r2SCAN+rVV10 predicts that PbDy2Te [I41/amd] has a formation energy of -1.21 eV/atom.

r2SCAN meta-GGA predicts that OsTa4 [R-3m] has a formation energy of -0.28 eV/atom.

HSE06 hybrid DFT gives GaLiSi2O6 clinopyroxene [C2/c] a formation energy of -2.59 eV/atom.

HSE06 hybrid DFT predicts that VTi2O6 [P42/mnm] has a formation energy of -2.97 eV/atom.

r2SCAN+rVV10 gives Zn2CdTe3 [Cc] a formation energy of -0.52 eV/atom.

r2SCAN meta-GGA predicts that InRb2Ge4As7 [Cm] (spin-unpolarized) has a formation energy of -0.28 eV/atom.

r2SCAN meta-GGA gives Tb3GeSe2 [Immm] a formation energy of -1.84 eV/atom.

r2SCAN+rVV10 gives SnZn5La2 [Cmcm] a formation energy of -0.52 eV/atom.

r2SCAN meta-GGA gives YCu3AgBe [R3m] a formation energy of -0.20 eV/atom.

r2SCAN meta-GGA predicts that Ni8Fe3 [Cmmm] has a formation energy of -0.12 eV/atom.

r2SCAN meta-GGA gives wurtzite InP [P63mc] a formation energy of -0.37 eV/atom. Measurements on InP (F-43m) find a formation enthalpy of -75 kJ/mol (298 K, thermochemical tables).

HSE06 hybrid DFT gives MoIn6O12 [R-3] a formation energy of -1.65 eV/atom.